Calculated properties

* Bi₂O₃ (bismuth(III) oxide) [C2/c]: r²SCAN+rVV10 volume 17.3 Å³/atom [measured: Bi2O3 (P-421c): volume = 16.91 Å³/atom (diffraction)]